MACE-MPA-0 (machine-learned potential) gives Cd substituting for Ga in chalcopyrite CuGaSe2 [I-42d] (1 in 8) a substitutional energy of 0.39 eV. PBEsol+D3 gives a neutral Se vacancy (V_Se) (site 2 of 3) in ordered InSe0.75S0.25 [P3m1, no. 156] (32-atom cell, chemical potentials of the pure elements) (remark: doubtful: it includes the strain energy of another functional's geometry) a defect formation energy of 2.46 eV. r2SCAN gives the (110) surface of TiSiGe [F222] (8.5 Å film) a D(E) averaged from about 0.2 eV below to about 0.2 eV above EF of 0.516 states/eV per atom. PBEsol predicts that a Cl substitutional on S (Cl_S) in Pt2SSe2Te [Cm, no. 8] (sublattice concentration 1/6) has a D(E) averaged from about 0.4 eV below to about 0.4 eV above EF of 0.313 states/eV per atom. PBEsol predicts that a nanosheet of ZrHfS2TeSe has a ΔE_mix vs. isostructural 2D HfZrS2Se2 and 2D HfZrS2Te2 of 7.007 meV per atom. HSE06@PBE gives an ordered Ge0.25Si0.75(100) slab [Pmn2_1, no. 31] (7.8 Å thick hydrogen-passivated film) an ionization potential of 5.19 eV. In the lab, bulk PbSe0.5Te0.5 (alloy, Fm-3m) shows a band gap of 0.3 eV (300 K, optical gap). PBE gives an ordered PbSe0.5Te0.5(11-20) slab [R-3m, no. 166] (4.5 Å thick film) a calculated minimum direct energy gap of 1.378 eV. PBE predicts that a neutral B interstitial in Ba2Pd7Hg3O14 [C2/m] (26-atom cell) has a largest displacement magnitude among host-lattice atoms of 1.224 Å.